compound & symmetry & theory & remark & formation energy from the elements [eV/atom] & experimental value \\
\hline
Al6 Hf1 Y1 & P$\bar{6}$m2 & PET-OMat-S (machine-learned potential) & - & -0.4 & - \\
SrPbCu2O2S2 & P3m1 & LDA & - & -1.2 & - \\
Au1 Nb1 & Cmme & BLYP & - & -0.1 & - \\
C2 La3 & P$\bar{3}$m1 & HSE06 & doubtful: it includes the strain energy of another functional's geometry & -0.1 & - \\
Hf1 N2 Zn1 & R$\bar{3}$m & LAK & doubtful: it includes the strain energy of another functional's geometry & -1.1 & - \\
scheelite-type CaMoO4 & I41/a & MS-PBEl & - & -2.5 & formation enthalpy -1541.4 kJ/mol (single crystal, 298 K) \\
Ba1 Na2 P2 & I4/mmm & PET-MAD-S 1.6 (machine-learned potential) & - & -0.8 & - \\
C1 Hf3 Zr1 & Pm$\bar{3}$m & r2SCAN & - & -0.3 & - \\
Al1 W5 & Cmmm & HSE06 & doubtful: it includes the strain energy of another functional's geometry & 0.1 & - \\
Br6 Ni1 Pd1 & R$\bar{3}$ & revTPSS & not the ground state; doubtful: it includes the strain energy of another functional's geometry & -0.3 & - \\
Al4 Au1 Pd1 Y2 & Amm2 & OFR2 & doubtful: it includes the strain energy of another functional's geometry & -0.8 & - \\
Au4 Mg1 Sn1 & F$\bar{4}$3m & rSCAN & doubtful: it includes the strain energy of another functional's geometry & -0.1 & - \\
Al5 As2 N3 & R3m & PET-OMat-S (machine-learned potential) & - & -0.7 & - \\
TaNiCo4 & F-43m & optB88-vdW & - & -0.1 & - \\
NbVAl6 & P4/mmm & PBEsol & - & -0.4 & - \\
Cs1 K1 Li2 S2 & P4mm & PET-MAD-S 1.6 (machine-learned potential) & - & -1.4 & - \\
Bi1 Ga3 In1 P3 & R3m & PBEsol & - & -0.1 & - \\
Sb2SO6 & C2/c & MACE-MPA-0+D3(BJ) (machine-learned potential) & - & -1.6 & - \\
HgAlTlSnBr4 & Cm & PBEsol & - & -0.6 & - \\
In1 Pd2 Sn1 & P4/mmm & vdW-DF-cx & - & -0.5 & - \\
Hf1 Mn1 Pt1 Rh1 & F$\bar{4}$3m & LDA & - & -0.5 & - \\
Ag1 La1 Si1 & I4$_{1}$md & optB88-vdW & doubtful: it includes the strain energy of another functional's geometry & -0.5 & - \\
Sc2RuAl & Fm-3m & RPA@r²SCAN & - & -0.5 & - \\
SrAgLaIn & P4mm & r2SCAN & - & -0.4 & - \\
S2 Se4 Sn1 Ti2 & P3m1 & rev-vdW-DF2 & - & -0.9 & - \\
Pd3 Pt1 & P$\bar{6}$m2 & HSE06 & doubtful: it includes the strain energy of another functional's geometry & 0.0 & - \\
AsPTe3 & P2/m & rVV10 & - & 0.1 & - \\
Co2 Mn1 Sn1 & Fm$\bar{3}$m & HSE06 & doubtful & -0.2 & formation enthalpy -62.41 kJ/mol, or -0.1617 eV/atom (powder, 298 K, high-temperature direct synthesis calorimetry) \\
Ag1 Ga1 Mg6 & I4/mmm & OFR2 & - & -0.1 & - \\
Cd2 Mg3 S3 Se2 & R3m & PBEsol & - & -1.1 & - \\
Mo1 Se8 Ti1 W2 & P3m1 & r²SCAN+rVV10 & - & -0.8 & - \\
LiSnF3 & R3m & MS1 & - & -2.5 & - \\